DFT results

Formula, Symmetry, System, Method, Remark, Result, experiment
NiTa2Ge2, C2/m, -, r2SCAN, -, D_calc 12.57 g/cc; average nearest-neighbor distance 2.416 Å; lattice parameter a 9.713 Å; cell length b 3.743 Å; lattice constant c 9.300 Å; lattice angle β of the conventional cell 117.9 deg, -
Li4YSc3Te8, C2/m, -, MS1, -, electron effective mass m* 0.42 m_e, -
CO2, P42/mnm, at 0.5 GPa, PBEsol0, -, calculated lowest direct band-gap energy E_dir 9.533 eV, -
PtCo4Ni3, Pmm2, biaxially strained by +2% in the (010) plane, PBEsol, -, net magnetic moment μ 1.13 μB per atom, -
Ba3P2O2Se6, P-3m1, at the lattice parameters of Ba3P2O2S6, HSE06, -, calculated lowest direct band-gap energy E_dir 1.647 eV, -
Mg2HfTiIr2Zn2, P-4m2, -, r2SCAN, -, "single-crystal elastic constant C33 187.7 GPa; single-crystal elastic constant C44 85.10 GPa; Hill-averaged Poisson ratio 0.331; v_L (polycrystal) 4.604 km/s; speed of sound (shear waves, polycrystal) 2.317 km/s; Debye temperature from elastic constants 308.2 K", -
CoB (cobalt monoboride), Pnma, biaxially strained by +1.5% in the (100) plane, AM05, -, electronic density of states near the Fermi level (within about 0.2 eV) 0.192 states/eV per atom, -
SiSe2 (silicon diselenide), Ibam, at a pressure of 4 GPa, r2SCAN+D3(BJ), -, lowest photon energy hν with α ≥ 10 μm⁻¹ 3.236 eV; 589 nm reflectivity 22.46 %; optical constant n at 589 nm 2.802; extinction coefficient at 589 nm 0.001; optical constant n at 193 nm 2.998; extinction coefficient at 193 nm 2.210, -
Pt3CuGe6, R-3m, uniaxially strained by +2% along [0001], r2SCAN, -, electronic density of states near the Fermi level (within about 0.2 eV) 0.322 states/eV per atom; strain energy per atom 3.486 meV/atom; axial stress under uniaxial loading (tensile positive) 3.176 GPa, -
MoRu3, Pmm2, uniaxially strained by +1% along [010], TASK, -, electronic density of states near the Fermi level (within about 0.2 eV) 0.856 states/eV per atom; average Fermi velocity 4.970 10⁵ m/s, -
Ga4GeSb2Se, I-42m, -, PBE0, -, V/N 26.4 Å³ per atom, -
Cd2SO4, P2/c, -, rev-vdW-DF2, -, V/N 16.6 Å³ per atom, -
cubic zirconium trialuminide, -, -, r2SCAN, doubtful, average Fermi velocity 7.497 10⁵ m/s, -
BaCaZr2O6, Amm2, -, PBEsol, -, E_f -3.35 eV/atom, -
FePt3, I4/mmm, -, PBEsol+SOC, -, net magnetic moment μ 0.93 μB per atom, "Fe0.25Pt0.75 (alloy, Fm-3m): saturation moment per atom = 0.94 μB (4.2 K, magnetization)"
In6BSb7, R3, -, SevenNet-0+D3(BJ) (machine-learned potential), -, E_f 0.08 eV/atom, -
MnFe, Pm-3m, -, GW (G₀W₀@PBE), -, electronic density of states near the Fermi level (within about 0.2 eV) 1.047 states/eV per atom; near-E_F spin polarization 55.59 %, -
FeCuO3, R-3, -, optPBE-vdW, -, V/N 9.7 Å³ per atom, -
Li2In2SiS6, Cc, -, r2SCAN, -, B_0 30 GPa, -
Al4NSb3, Cm, -, PBEsol, -, electronic density of states near the Fermi level (within about 0.2 eV) 0.148 states/eV per atom, -
Y2ScInN4, C2/m, -, LAK, doubtful: it includes the strain energy of another functional's geometry, E_f -1.41 eV/atom, -
Ta2HfC, P6_3/mmc, at a pressure of 15 GPa, r2SCAN+SOC, -, V/N 14.9 Å³ per atom, -
C5H5BrClN, Pca21, at 2 GPa, r2SCAN, -, electron effective mass m* 2.66 m_e, -
VFe5Al2, R-3m, -, BEEF-vdW, doubtful, net magnetic moment μ 0.40 μB per atom, -
WReS4, P-6m2, -, rev-vdW-DF2, -, electronic density of states near the Fermi level (within about 0.2 eV) 0.628 states/eV per atom, -
Ni12AlAs3, P4/mmm, -, WC, -, calculated VBM–CBM gap 0.00 eV, -
NpF3, P63/m, -, HSE06, -, V/N 16.2 Å³ per atom, -
Mn2CoPb, F-43m, -, r2SCAN, -, E_f 0.22 eV/atom, -
LaAg6Si2, P4/mmm, -, r2SCAN, -, D_calc 8.296 g/cc; average nearest-neighbor distance 2.678 Å; lattice parameter a 4.303 Å; lattice constant c 9.105 Å; average distance from the La site to its 16 nearest neighbors 3.327 Å, -
KCuC2N2, R-3m, -, r2SCAN, -, calculated lowest direct band-gap energy E_dir 3.223 eV, -
N (nitrogen), P6_3/mmc, at a pressure of 1.5 GPa, HSE06+BSE, -, lowest direct exciton binding energy 5.355 eV; lowest optically allowed excitonic transition energy 7.270 eV; lowest photon energy hν with α ≥ 10 μm⁻¹ 7.109 eV; 589 nm reflectivity 3.430 %; optical constant n at 589 nm 1.455, "N2 (solid) at ambient pressure: refractive index = 1.22 (at 488 nm, 60 K)"
IrCuCdGa, I-4m2, at the lattice parameters of IrCuZnGa, r2SCAN, -, average nearest-neighbor distance 2.643 Å; average distance from the Cd site to its 12 nearest neighbors 2.663 Å, -